r2SCAN meta-GGA run on O6 Pb1 Ti2 Zr1 in Fm3̄m, at 8 GPa finished: volume = 11 Å³/atom
MACE-MPA-0 (machine-learned potential) run on N4 Nb1 Zr4 in I4/m finished: volume = 13 Å³/atom
HSE06 hybrid DFT run on Al1 Pb1 Y4 Zn4 in P4/m, -2.4% (100) biaxial strain finished: volume = 22 Å³/atom
r2SCAN meta-GGA run on HfMnRhFe in F-43m finished: volume = 15 Å³/atom
WC run on barium cuprate in Cmmm finished: volume = 15 Å³/atom
r2SCAN meta-GGA run on ordered Cd₂Sn₀.₅Si₀.₅O₄ in P2/m, at 6 GPa finished: volume = 12 Å³/atom
r2SCAN meta-GGA run on C6 Ti5 V1 in C2/m, -0.75% (100) biaxial strain finished: volume = 10 Å³/atom
DFT (PBEsol) run on Ba1 Bi2 Ca2 O1 Sr1 in I4mm finished: volume = 29 Å³/atom
rev-vdW-DF2 run on Mo1 S10 Sn4 in P3̄m1 finished: volume = 22 Å³/atom
DFT (PBEsol) run on Cu1 Nb1 O3 in P2₁/c, -0.8% (100) biaxial strain finished: volume = 11 Å³/atom [experimental value: unstrained Cu1 Nb1 O3 (C2/m): volume 13.54 Å³/atom (diffraction)]
DFT-LDA run on ordered Ta₂Se₀.₂₅S₀.₇₅ in I4mm, at 3 GPa finished: volume = 16 Å³/atom
GAM run on Al2 Hg1 Po4 in I4̄ finished: volume = 40 Å³/atom
HSE06 hybrid DFT run on hcp yttrium finished: volume = 34 Å³/atom [experimental value: volume 33.18 Å³/atom (diffraction)]
DFT (PBEsol) run on C3 Ge4 Si1 in R3m finished: volume = 15 Å³/atom
MACE-MPA-0 (machine-learned potential) run on zinc-blende cobalt mononitride finished: volume = 10 Å³/atom
HSE06 hybrid DFT run on Al1 In1 Se6 Zn3 in R3 finished: volume = 25 Å³/atom
DFT (PBEsol) run on Cd3 Se1 Te2 in I4/mmm finished: volume = 26 Å³/atom
rev-vdW-DF2 run on ZrV3S5Te3 in P3m1 finished: volume = 21 Å³/atom
SevenNet-0 (machine-learned potential) run on ordered In₀.₆₂₅Ga₀.₃₇₅P in C2/m finished: volume = 20 Å³/atom
SevenNet-0 (machine-learned potential) run on Co1 Fe1 Ni5 Pd4 in Cm, -3% (001) biaxial strain finished: volume = 12 Å³/atom
rev-vdW-DF2 run on Se10 Sn2 Ti1 Zr2 in P3m1 finished: volume = 25 Å³/atom
SevenNet-0 (machine-learned potential) run on Ag2 Pd5 Te1 in I4mm, -1.2% [001] uniaxial strain finished: volume = 17 Å³/atom
rev-vdW-DF2 run on Ga1 Nb1 in Pnma finished: volume = 17 Å³/atom
MACE-MPA-0 (machine-learned potential) run on beta-uranous-uranic oxide finished: volume = 16 Å³/atom [experimental value: volume 15.27 Å³/atom (diffraction)]